DFT results

Formula, Space group, System, Theory, Volume [A^3/atom], measured
Na5LiF6, "P-3m1, trigonal", -, PBE, 12, -
Cs2SnI6, Fm-3m, -0.5% biaxial strain in the (110) plane, PBE, 48, "unstrained Cs2SnI6 (Fm-3m): volume = 43.67 Å³/atom (293 K, diffraction)"
AlB2-type scandium diboride, -, -, optB86b-vdW, 10, volume = 10.08 Å³/atom (diffraction)
NiAgCu2, "I-4m2, tetragonal", uniaxially strained by -2.4% along [110], PET-MAD-S 1.6 (machine-learned potential), 13, -
ScAuGe, P63mc, -, PBEsol, 18, volume = 18.34 Å³/atom (diffraction)
CoNiGeSi, "P2_1/m, monoclinic", uniaxially strained by +1.5% along [001], MACE-MPA-0 (machine-learned potential), 13, -
W3MoO12, "Amm2, orthorhombic", uniaxially strained by -3% along [100], PET-MAD-S 1.6 (machine-learned potential), 14, -
Cu5NiSn2, "Pmm2, orthorhombic", -, LDA, 13, -
Bi7AsTe4, "P3m1, trigonal", -, PBE+D3(BJ), 32, -
In3AlP4, "Pmm2, orthorhombic", -, PET-OMat-S (machine-learned potential), 25, -
SnSiGe2, "R3m, rhombohedral", +2.4% biaxial strain parallel to (0001), PBE, 27, -
α-quartz germanium oxide, -, -, PBE, 14, "volume = 13.54 Å³/atom (298 K, diffraction)"